DFT results

Q: What does DFT-PBEsol give for NaAgIn2Se4 [Aem2]?
A: The mean atomic volume is 28.9 Å³ per atom.

Q: What does SG4 give for Sn5Ge10Si [P3m1]?
A: The mean atomic volume is 25.9 Å³ per atom.

Task: estimate the DFT-r2SCAN result for Cr$_4$Co$_2$CAs [P$\bar{3}$m1].
Answer: theoretical band-gap energy 0.00 eV

Task: estimate the DFT-PBEsol result for Mg2Cd2TeSe3 [Pm].
Answer: enthalpy of formation -0.81 eV/atom

Task: estimate the DFT-PBEsol result for Ta2Mo2CN3 [P3m1].
Answer: mean atomic volume 10.4 Å³ per atom

Task: estimate the DFT-r2SCAN result for Sn$_3$ZnTe$_4$ [R$\bar{3}$m].
Answer: lattice parameter along the a axis 4.393 Å, c 42.98 Å, ρ$_{calc}$ 6.463 g/cc and ⟨d$_{NN}$⟩ 3.079 Å

Measurements on unstrained ZnGeAs2 (I-42d) find a volume of 22.40 Å³/atom (diffraction).
Q: What does DFT-HSE06 give for chalcopyrite zinc germanium diarsenide (+3% (100) biaxial strain)?
A: The mean atomic volume is 23.4 Å³ per atom.

Q: What does DFT-PBEsol give for a sheet of ZnIn2Se4?
A: The theoretical band-gap energy is 0.00 eV.

Q: What does r²SCAN+rVV10 give for C$_5$H$_3$Br$_2$N [Fmm2] (remark: doubtful)?
A: The electron effective mass is 2.27 m_0.

Q: What does r²SCAN+rVV10 give for PbHgS$_2$ [P2$_1$/m]?
A: The electron effective mass is 0.18 m_0.

Task: estimate the DFT-HSE06 result for Al$_2$TeO$_6$ [P$\bar{3}$1m] (+1.5% (11$\bar{2}$0) biaxial strain).
Answer: lattice parameter along the a axis 4.794 Å, c 4.290 Å, ρ$_{calc}$ 5.465 g/cc, ⟨d$_{NN}$⟩ 1.890 Å, shortest Al–neighbor distance in the first coordination shell 1.880 Å and first-shell Al bond distance (max.) 1.913 Å

Task: estimate the HSEsol result for Hf2Te3OCl4 [Cm].
Answer: theoretical band-gap energy 1.92 eV

Q: What does DD-r²SCANH give for ordered NaO$_4$I$_{0.5}$Br$_{0.5}$ [I$\bar{4}$m2]?
A: The theoretical band-gap energy is 6.66 eV.

Task: estimate the PBEsol+SOC result for nickel cyanamide [Cmcm].
Answer: magnetic moment 0.00 μ_B/atom

Q: What does DFT-PBEsol give for KAsS3 [Immm]?
A: The theoretical minimum vertical band gap is 0.874 eV.

Task: estimate the DFT-PBEsol result for Rb$_2$WClI$_2$Br$_3$ [Fmm2].
Answer: mean atomic volume 33.1 Å³ per atom

Task: estimate the DFT-HSE06 result for Cs$_3$TaO$_4$ [Imm2].
Answer: theoretical band-gap energy 4.69 eV

Q: What does SevenNet-l3i5 (machine-learned potential) give for Ba8Cu3Pd3Zn2 [P1]?
A: The mean atomic volume is 33.0 Å³ per atom.

Q: What does DFT-HSE06 give for HfFeIr$_2$Co$_2$Ga$_2$ [P$\bar{4}$m2]?
A: The average DOS within approximately ±0.2 eV of the Fermi level is 0.194 states/eV per atom, the electron spin polarization in an energy window around E$_F$ is 99.56 % and the maximum atom-resolved spin moment is 3.353 μ_B.

Task: estimate the bond-order (force field) result for WZ gallium monoarsenide (sheared by +5.4% between the [0001] and [1$\bar{1}$00] axes).
Answer: strain-induced change in total energy 7.742 meV/atom and shearing stress 2.014 GPa

Q: What does PET-OMAD-S (machine-learned potential) give for ordered PbSe$_{0.5}$Te$_{0.5}$ [Fd$\bar{3}$m]?
A: The enthalpy of formation is -0.45 eV/atom.

Q: What does DFT-PBEsol give for MnFeCo$_3$Pd$_3$ [P4mm] (with the lattice vectors of MnFeCo$_3$Ni$_3$)?
A: The ⟨d$_{NN}$⟩ is 2.374 Å and the mean distance between the palladium site and the 12 closest atoms is 2.521 Å.

Task: estimate the DFT-HSE06 result for pyrite platinum dinitride (-1.5% (111) biaxial strain).
Answer: theoretical minimum vertical band gap 2.889 eV, directional harmonic mean hole mass ⟨1/m$_h$*⟩⁻¹ 0.292 m_0, strain-induced change in total energy 8.059 meV/atom and average of the two in-plane principal stresses (tension taken as positive) -9.591 GPa

Task: estimate the DFT-HSE06 result for BaCa$_2$GaO$_4$F [I4/mcm] (-2% (001) biaxial strain).
Answer: theoretical band-gap energy 6.12 eV